Computed values

When tetragonal CaMn₂P₂ (space group I4/mmm, #139) (biaxial ε_∥ = -1%, (001) plane) is calculated with HSE06, the electronic density of states near the Fermi level (within about 0.2 eV) is 0.184 states/eV per atom, the spin polarization ratio near the Fermi energy is 2.06 % and the maximum atom-resolved spin moment is 1.973 μ_B. Experimentally, unstrained CaMn2P2 (P-3m1) has an ordered moment of 4.2 μB (single crystal, for Mn, 6 K, single-crystal neutron diffraction). When orthorhombic YCoSi₂ (space group Cmcm, #63) is calculated with PBEsol+DMFT, the highest long-lived on-site d-electron moment in the paramagnetic (PM) phase is 0.075 μ_B, the largest unscreened (instantaneous) d-shell local moment is 1.323 μ_B and the quasiparticle mass renormalization is 1.144.